PBEsol+SOC run on TaCoCu₄ [F4̄3m] finished: calculated band gap = 0.00 eV
r²SCAN+D3(BJ) run on NBrCl [P-1] finished: softest optical mode frequency at q = 0 (negative if unstable) = 28.89 cm⁻¹
r2SCAN run on FeMn₃B₂ [Fmm2], +1% biaxial strain in the (001) plane (remark: without LO-TO splitting) finished: top zone-centre optical mode = 630 cm⁻¹
vdW-DF3-opt2 run on Zr4AsP [Imma] (remark: doubtful: it includes the strain energy of another functional's geometry) finished: ΔH_mix relative to Zr₂As (P4/nmm) and Zr₂P (P4/nmm) = 5.803 meV per atom
r2SCAN run on WRu₃Cu₂ [P4/mmm] finished: N(E) within ~0.2 eV of EF = 1.318 states/eV per atom, isotropically averaged Drude plasma energy = 5.994 eV, Drude ħω_p (ab-plane component) = 6.750 eV, bare c-axis plasma frequency ωp,c = 4.084 eV, ρ × λ (directional average) = 5.682 10⁻¹⁶ Ω m², basal-plane ρλ = 4.575 10⁻¹⁶ Ω m²
PBEsol run on SrCaNI [P6̄m2] finished: volume = 24.1 Å³ per atom
HSE06 run on Al6BSb7 [R3m] (remark: doubtful: it includes the strain energy of another functional's geometry) finished: formation energy from the elements = -0.11 eV/atom
r2SCAN run on SnCdS₂ [P3m1], on the lattice of SnHgS2 finished: N(E) within ~0.2 eV of EF = 0.249 states/eV per atom
r²SCAN+SOC run on Ti2YS [R3m] finished: volume = 20.4 Å³ per atom
r2SCAN run on Rb₂PdF₆ [P3̄m1] finished: volume = 16.1 Å³ per atom; vs lab value: Rb2PdF6 (Fm-3m): volume = 17.48 Å³/atom (diffraction)
PBEsol run on thortveitite-type Co₂P₂O₇ finished: volume = 10.6 Å³ per atom; vs lab value: volume = 11.36 Å³/atom (298 K, diffraction)
PBEsol run on RaCaBr₄ [C2/m] finished: largest normal-mode wavenumber at the simulation cell's Brillouin-zone center = 170.5 cm⁻¹
PBEsol run on Ga₃BN₂P₂ [P4̄m2] finished: softest optical mode frequency at q = 0 (negative if unstable) = 114.4 cm⁻¹, directionally averaged lattice thermal conductivity κL at 300 K = 66.50 W m-1 K-1, phonon thermal conductivity perpendicular to the c-axis at 300 K = 77.29 W m-1 K-1, c-axis κ_lat at 300 K = 44.93 W m-1 K-1, mean κ_lat of the monoisotopic crystal at T = 300 K = 72.02 W m-1 K-1
LDA run on Rb₂KAu₃Bi₂ [R3̄m], at 2 GPa finished: volume = 28.2 Å³ per atom
r2SCAN run on SrZn₂TeO₆ [R3̄] finished: crystallographic density Dx = 5.330 g/cc, average nearest-neighbor distance = 2.009 Å, a = 5.272 Å, c-axis lattice parameter = 17.16 Å, average distance from the Zn site to its 6 nearest neighbors = 2.153 Å
PBEsol run on Cs₂FeGeTe₄ [I4̄2m] finished: Voigt–Reuss–Hill shear modulus = 8.83 GPa, polycrystalline Young's modulus (Hill) = 22.81 GPa, elastic stiffness constant C11 = 29.60 GPa, elastic stiffness constant C12 = 11.05 GPa, elastic stiffness constant C13 = 7.64 GPa, elastic stiffness constant C33 = 58.01 GPa